DFT results

[GGA-PBEsol] BiSb3Se2Te4, two-dimensional (2D) nanosheet: a-axis lattice constant = 4.183 Å, b = 7.251 Å, thickness excluding van der Waals radii = 7.090 Å
[GGA-PBE] monoclinic TaNbO5 (space group Cm): a-axis lattice constant = 13.05 Å, b = 3.860 Å, cell parameter along the c axis = 3.952 Å, calculated density = 5.904 g cm⁻³, mean NN distance = 1.886 Å, conventional unit-cell parameter β = 90.51 deg
[GGA-PBEsol] monoclinic ordered In0.2Ga0.8Sb (space group Cm), Ga-site Zn (Zn(Ga)) (site 1 of 4), 8.33% Zn substitution: a-axis lattice constant = 7.572 Å, b = 4.370 Å, cell parameter along the c axis = 18.00 Å, ⟨d⟩ from the doped site to its 4 NNs = 2.616 Å, relative change in mean atomic volume = -1.053 %
[r²SCAN] monoclinic potassium orthotungstate (K2WO4) (space group C2/m): a-axis lattice constant = 12.38 Å, b = 6.089 Å, cell parameter along the c axis = 7.534 Å [lab value: a = 12.39, b = 6.105, c = 7.56 Å (crystal structure determination, on the paper's own axes)]
[GGA-PBEsol] orthorhombic ordered Mg0.5Zn0.5O (space group Amm2), Zn-site Al (Al(Zn)), 25% Al doping, -0.5% biaxial strain in the (10-10) plane: a-axis lattice constant = 4.260 Å, b = 3.458 Å, cell parameter along the c axis = 6.065 Å, ⟨d⟩ from the doped site to its 5 NNs = 1.893 Å, relative change in mean atomic volume = 0.151 %
[GGA-PBE] rhombohedral CoPtSi4 (space group R-3m): a-axis lattice constant = 3.910 Å, cell parameter along the c axis = 19.73 Å
[rev-vdW-DF2] TiMo3Se3Te5 (space group P3m1): a-axis lattice constant = 3.487 Å, cell parameter along the c axis = 27.07 Å
[GGA-PBEsol] rhombohedral Co3InPbS2 (space group R-3m), In-site Ga (Ga(In)), site fraction 1/4: a-axis lattice constant = 5.290 Å, cell parameter along the c axis = 13.33 Å, ⟨d⟩ from the doped site to its 6 NNs = 2.604 Å, relative change in mean atomic volume = -1.226 %
[GGA-PBE] rhombohedral WSn3S8 (space group R-3m): a-axis lattice constant = 7.510 Å, cell parameter along the c axis = 17.87 Å
[GGA-PBEsol] orthorhombic cadmium selenite (CdSeO3) (space group Pnma), O-site N (N(O)) (1-fold site), 4.17% N substitution: a-axis lattice constant = 6.288 Å, b = 8.099 Å, cell parameter along the c axis = 5.326 Å, mean dopant–nearest-neighbour distance = 1.754 Å, relative change in mean atomic volume = 0.380 %
[GGA-PBE] tetragonal ordered Sn0.5Ge0.5Se2 (space group I-4), Sn-site Fe (Fe(Sn)), site fraction 1/5: a-axis lattice constant = 6.172 Å, cell parameter along the c axis = 9.800 Å, ⟨d⟩ from the doped site to its 4 NNs = 2.334 Å, relative change in mean atomic volume = -2.814 %
[GGA-PBEsol] orthorhombic InGaAlN3 (space group Imm2): a-axis lattice constant = 3.257 Å, b = 3.259 Å, cell parameter along the c axis = 13.91 Å
[GGA-PBEsol] wurtzite ZnS (space group P63mc), Au substituting for Zn, 5.56% Au: a-axis lattice constant = 3.782 Å, cell parameter along the c axis = 6.254 Å, ⟨d⟩ from the doped site to its 4 NNs = 2.430 Å, relative change in mean atomic volume = 0.626 %
[GGA-PBE] orthorhombic metallic silver (Ag) (space group Cmcm): a-axis lattice constant = 2.936 Å, b = 5.058 Å, cell parameter along the c axis = 4.814 Å, calculated density = 10.02 g cm⁻³, mean NN distance = 2.924 Å, average distance between Ag and its 12 nearest neighbours = 2.935 Å [lab value: Ag (Fm-3m): density = 10490 kg/m³, or 10.49 g/cm³ (>99% pure)]
[GGA-PBE] 413 MAX phase Ti4AlN3, N-site As (As(N)) (site 1 of 2), 4.17% As substitution: a-axis lattice constant = 3.024 Å, cell parameter along the c axis = 23.54 Å, ⟨d⟩ from the doped site to its 6 NNs = 2.318 Å, relative change in mean atomic volume = 2.342 %
[GGA-PBE] Rb2Cs2PCl (space group R-3m): a-axis lattice constant = 5.966 Å, cell parameter along the c axis = 28.21 Å
[PBE+D3(BJ)] rhombohedral tantalum disulphide (TaS2) (space group R-3m): a-axis lattice constant = 3.328 Å, cell parameter along the c axis = 35.20 Å [lab value: a = 3.34, c = 35.94 Å (delta)]
[GGA-PBEsol] tetragonal ordered CdS0.5Se0.5 (space group P-4m2), +3% biaxial strain in the (001) plane: a-axis lattice constant = 4.341 Å, cell parameter along the c axis = 5.688 Å
[r²SCAN] orthorhombic VWN2 (space group Imm2): a-axis lattice constant = 2.813 Å, b = 5.489 Å, cell parameter along the c axis = 4.853 Å, calculated density = 11.65 g cm⁻³, mean NN distance = 2.112 Å, minimum distance between any two atoms = 2.110 Å
[GGA-PBEsol] rhombohedral ordered Sr0.5Ca0.5F2 (space group R-3m), biaxial ε∥ = -1.5% in (0001) ∥ {111}_cubic: a-axis lattice constant = 3.901 Å, cell parameter along the c axis = 19.54 Å
[GGA-PBEsol] Al2SbAs (space group P-4m2), Ge substituting for Al, 1 in 16: a-axis lattice constant = 4.203 Å, cell parameter along the c axis = 5.921 Å, ⟨d⟩ from the doped site to its 4 NNs = 2.622 Å, relative change in mean atomic volume = 0.520 %
[GGA-PBEsol] rhombohedral ordered GaP0.4As0.6 (space group R3m), As-site Sb (Sb(As)) (site 2 of 3), site fraction 1/12: a-axis lattice constant = 3.957 Å, cell parameter along the c axis = 48.41 Å, ⟨d⟩ from the doped site to its 4 NNs = 2.555 Å, relative change in mean atomic volume = 1.267 %
[GGA-PBEsol] cubic TiAg3 (space group Pm-3m): a-axis lattice constant = 4.080 Å, calculated density = 9.079 g cm⁻³, mean NN distance = 2.885 Å, minimum distance between any two atoms = 2.885 Å
[GGA-PBE] monoclinic HfGe3Si2N8 (space group Pm): a-axis lattice constant = 8.105 Å, b = 3.098 Å, cell parameter along the c axis = 8.108 Å, calculated density = 5.270 g cm⁻³, mean NN distance = 1.814 Å, conventional unit-cell parameter β = 119.1 deg